| Formula | Symmetry | System | Method | Remark | Result | expt. |
|---|---|---|---|---|---|---|
| rhombohedral CuNbO3 | R-3c | -3% strain along the [11-20] axis, no transverse cell relaxation | SevenNet-l3i5 (machine-learned potential) | - | E(ε) − E(0) 9.985 meV per atom; uniaxial stress σ (positive in tension) -9.489 GPa | - |
| tetragonal Ti2NbRu3 | P4/mmm | - | DFT (r2SCAN) | - | heat of formation -0.66 eV atom⁻¹ | - |
| R-phase BiFeO3 | - | pressure: 3 GPa | PBEsol+U | - | magnetic moment 0.00 μ_B/atom | BiFeO3 (perovskite): saturation moment per atom = 0.01 μB (in a saturating field, 5 K, weak ferromagnetism of canted antiferromagnet, epitaxial film, SQUID magnetometry) |
| cubic Co4TiAl3 | Im-3m | - | PW91 | - | magnetic moment 0.09 μ_B/atom | - |
| tetragonal In5AlAs6 | P-4m2 | - | WC | doubtful: it includes the strain energy of another functional's geometry | heat of formation -0.25 eV atom⁻¹ | - |
| R-Nb2O5 | C2/m | +0.5% uniaxial strain along [010] | DFT-PBE | - | E(ε) − E(0) 0.227 meV per atom; uniaxial stress σ (positive in tension) 1.024 GPa | - |
| cubic Fe | Fm-3m | - | MACE-MPA-0 (machine-learned potential) | - | longitudinal wave velocity of the polycrystalline aggregate 4.271 km s⁻¹; speed of sound (shear waves, polycrystal) 2.897 km s⁻¹; Debye temperature from elastic constants 432.5 K | Fe (Im-3m): longitudinal speed of sound = 5.95 km/s (polycrystal, 295 K), transverse speed of sound = 3240 m/s (298 K, Armco iron); Fe (phase not stated): Debye temperature = 453 K (calorimetric, average over temperature range) |
| orthorhombic HfZrTi2O8 | C222 | (100) plane strained biaxially by -2% | DFT (r2SCAN) | - | cell length a 5.636 Å; unit-cell parameter b 9.912 Å; c 5.396 Å; volumetric mass density 5.436 g/cm3; average nearest-neighbor distance 1.974 Å; shortest bond length from Zr to its first coordination sphere 2.030 Å | - |